We ran rSCAN on FePbGe (iron lead germanide) (Ima2) and found that its mean density of states in a window of roughly ±0.4 eV centred on E_F is 0.627 states/eV per atom, its spin polarization near E_F is -34.20 % and its largest atomic spin magnetic moment is 2.792 μ_B. We ran PET-MAD-S 1.6 (machine-learned potential) on KAgZn2F6 (potassium silver zinc fluoride) (P4/mmm) and found that its wavenumber of the lowest-lying optical phonon at the Brillouin zone centre (negative if imaginary) is 32.04 1/cm. When C2HgN2Te2 (C2/m) is calculated with r2SCAN+D4, the m_h* (harmonic average over directions) is 0.847 m₀. We ran TM on Ti3Mo5 intermetallic (Im-3m) and found that its mean density of states in a window of roughly ±0.2 eV centred on E_F is 1.338 states/eV per atom. We ran LDA on ordered Al0.25In0.25Ga0.5P0.25Sb0.75 (P1) (P1 order with 83% unlike pairs) and found that its formation energy per atom is -0.2 eV atom⁻¹. When Zr3NbGa2C2 (P-6m2) is calculated with r2SCAN, the calculated bandgap energy is 0.0 eV. When CaNi5AlGa intermetallic (Cmcm) is calculated with r2SCAN, the volume is 13 A^3/atom. When Ta5Al intermetallic (C2/m) (at 3 GPa) is calculated with HSE06, the mean density of states in a window of roughly ±0.2 eV centred on E_F is 0.551 states/eV per atom. When TaWV2S8 (Pmm2) (spins alternating (010) planes) is calculated with rev-vdW-DF2, the volume is 18 A^3/atom. When Nb3Ru5Ni4 intermetallic (Pmmm) is calculated with WC, the mean density of states in a window of roughly ±0.4 eV centred on E_F is 0.853 states/eV per atom. When UCu2Si2 (uranium copper silicide) (P4/nmm) is calculated with AM05, the net magnetic moment μ is 0.4 μB/atom. Measurements on UCu2Si2 (I4/mmm) find a net moment of 0.35 μB/atom (at 2 K, by magnetisation measurements, on a single crystal). We ran rVV10 on MoTi2S2Se4 (P3m1) and found that its volume is 22 A^3/atom. When Lu8O8H7F (R3m) (at 5 GPa) is calculated with PET-MAD-S 1.6+D3(BJ) (machine-learned potential), the volume is 11 A^3/atom. When Zr4NO (I41md) (-3% uniaxial strain along [001], other dimensions held) is calculated with r2SCAN, the calculated bandgap energy is 0.0 eV. We ran PET-OMat-S (machine-learned potential) on Cu2AuTe6 (copper gold telluride) (P-31m) and found that its formation energy per atom is 0.0 eV atom⁻¹. When CCl3F3Ge (C2/m) (+3% uniaxial strain along [100]) is calculated with GW (G0W0 from r2SCAN), the calculated min. direct gap is 8.818 eV. We ran HSE12s on ordered CrSeCl0.5I0.5 (Pmm2) and found that its net magnetic moment μ is 1.0 μB/atom. When CsNa2TaTeSe3 (Cm) is calculated with HSE06, the calculated bandgap energy is 2.5 eV. When Ti4MoRu3 (P4/mmm) is calculated with r2SCAN-L, the volume is 15 A^3/atom. When Hf2Fe7 (C2/m) (+3.38% shear strain between [100] and [010]) is calculated with r2SCAN, the mean nearest-neighbour distance is 2.509 Å, the shortest Fe–X distance (X in the first shell) is 2.381 Å and the maximum first-shell bond length around iron is 2.873 Å. We ran PET-OMat-S+D3(BJ) (machine-learned potential) on MgY2Se4 (magnesium yttrium selenide) (I-4) and found that its elastic stiffness c44 is 6.94 GPa and its Poisson's ratio ν_H in the Hill approximation is 0.427. When TaPt2Pd intermetallic (Pmmn) is calculated with vdW-DF, the formation energy per atom is -0.7 eV atom⁻¹. We ran r2SCAN+D3(BJ) on C10H4Br4N2 (Cc) (at 2 GPa) (remark: without LO-TO splitting) and found that its maximum zone-center phonon frequency (no LO-TO splitting) is 3230 1/cm. When HfPdNiAl intermetallic (F-43m) (on the lattice of HfPdAuAl) is calculated with MS-PBEl, the net magnetic moment μ is 0.0 μB/atom. We ran HSE06 on ReMo3O12 (Im-3m) and found that its mean density of states in a window of roughly ±0.4 eV centred on E_F is 0.110 states/eV per atom. When Ag2LiSbCl6 (R3) is calculated with PBEsol, the volume is 23 A^3/atom. When GdLaO3 (gadolinium lanthanum oxide) (P63/mmc) is calculated with PBEsol, the formation energy per atom is -3.4 eV atom⁻¹. When Zr4IrZn3 intermetallic (Pmmm) is calculated with LDA (remark: doubtful: it includes the strain energy of another functional's geometry), the formation energy per atom is -0.4 eV atom⁻¹. We ran r2SCAN on Sn3Ga (Pm-3m) (on the lattice of Cu3Ga) and found that its Poisson's ratio ν_H in the Hill approximation is 0.460. We ran GFN1-xTB (tight binding) on InAl5P2As4 (P3m1) (+2% uniaxial strain along [1-100]) and found that its volume is 22 A^3/atom. We ran r2SCAN on Cr2O (chromium oxide) (Pbcn) (on the lattice of Cr2N) and found that its mean density of states in a window of roughly ±0.4 eV centred on E_F is 1.066 states/eV per atom, its G_VRH is 90.14 GPa, its VRH Young's modulus is 245.8 GPa, its Poisson's ratio ν_H in the Hill approximation is 0.363, its longitudinal sound velocity v_l (polycrystalline) is 7.721 km s⁻¹ and its transverse elastic wave velocity in the polycrystal is 3.578 km s⁻¹. We ran PBEsol on CrV2WN4 (chromium vanadium tungsten nitride) (P-6m2) and found that its formation energy per atom is -1.0 eV atom⁻¹.